Simulation summary

We ran r2SCAN+rVV10 on LiAl2AsS2 (space group I-4m2) and found that its net magnetic moment is 0.00 μB per atom.
We ran r2SCAN+rVV10 on Cd30TiSe32 (space group P-43m) and found that its shear modulus is 14 GPa and its Young's modulus is 38 GPa.
When CsLu<sub>3</sub>Zr<sub>2</sub>N<sub>6</sub> (space group No. 164) is calculated with r2SCAN, the volume is 14.5 Å³ per atom.
We ran r2SCAN on interstitial He in KZr14S12 (space group Cmmm) and found that its binding energy of one added He atom is -0.06 eV, its volume that one added He atom takes up is 2.2 Å³ and its change of the cell's net moment with one He atom added is 0.00 μB.
We ran r2SCAN on Li<sub>2</sub>SnGeS<sub>4</sub> (space group No. 8) and found that its calculated band gap is 2.25 eV.
We ran r2SCAN on LiNbWO6 (space group P-421m) and found that its bulk modulus is 117 GPa.
We ran r2SCAN on the (0001) Pt<sub>3</sub>In<sub>2</sub> surface (space group No. 194) and found that its work function is 4.78 eV.
We ran r2SCAN on KC3ON4H (space group P21/c) and found that its formation energy is -0.47 eV per atom.
We ran r2SCAN on Ba5BeTa24O66 (space group P3) and found that its density is 7.92 g/cm³, its energy above competing phases is 29 meV/atom and its cohesive energy is 7.24 eV/atom.
When Sc<sub>6</sub>Cu<sub>2</sub>O (space group No. 14) is calculated with r2SCAN+rVV10, the net magnetic moment is 0.00 μB per atom.
We ran r2SCAN on MnCoGe (space group Ima2) and found that its largest atomic moment is 3.49 μB, its magnetisation is 1.31 T, its size of the spin polarisation at Fermi level is 4 % and its lead of parallel spins over the best other order is 111 meV per magnetic atom. Experiment gives MnCoGe (Pnma) a saturation moment per atom of 1.387 μB (polycrystal, 5 K, SQUID magnetometry). Experiment gives MnCoGe (hexagonal Ni2In-type, P63/mmc) an ordered moment of 2.4 μB (for Mn, NMR).
When LaBiSb2 (space group P4mm) is calculated with a learned potential, on a structure that the potential relaxed and DFT didn't, the volume by a learned potential, on a structure that it relaxed and DFT didn't is 30.85 Å³ per atom, the formation energy by a learned potential, on a structure that it relaxed and DFT didn't is -0.629 eV per atom and the energy above rivals by a learned potential, on a structure that it relaxed and DFT didn't is 133 meV per atom.
We ran HSE06 on B<sub>3</sub>C<sub>17</sub> (space group No. 148) and found that its bulk modulus in HSE06 is 368 GPa, its shear modulus in HSE06 is 357 GPa and its Young's modulus in HSE06 is 810 GPa.
We ran r2SCAN+rVV10 on LiMg<sub>2</sub>Hg<sub>2</sub>AlS<sub>6</sub> (space group No. 1) and found that its calculated band gap is 2.06 eV.
We ran r2SCAN on K<sub>6</sub>Li<sub>16</sub>Au<sub>7</sub> (space group No. 225) and found that its shear modulus is 10 GPa and its Young's modulus is 26 GPa.
We ran HSE06 on CuCd<sub>2</sub>InS<sub>4</sub> (space group No. 121) and found that its calculated least direct gap is 1.47 eV and its calculated band gap with spin-orbit coupling is 1.46 eV.